Ta5Pd (No. 2) by PBEsol+DMFT => theoretical electronic band gap 0.00 eV
SrRu2O6 (No. 162), Al-on-O substitution (AlO), 5.56% Al by r2SCAN meta-GGA => length of lattice vector c 5.093 Å, avg. dopant–NN distance (2 neighbors) 1.751 Å, ΔV/V (per-atom volumes) -0.188 %
Sc5Sb2As2S (Imm2) by rMS-RPBEl (remark: doubtful: it includes the strain energy of another functional's geometry) => mixing enthalpy with respect to Immm Sc5As4S and Immm Sc5Sb4S 32.79 meV per atom
Ge4Si (I41/amd) by HISS => theoretical Eg (direct) 1.188 eV; vs experiment: Si0.2Ge0.8 (hexagonal (lonsdaleite, 2H) random alloy, P63/mmc): band gap 0.57 eV (nanostructure, 4 K, photoluminescence)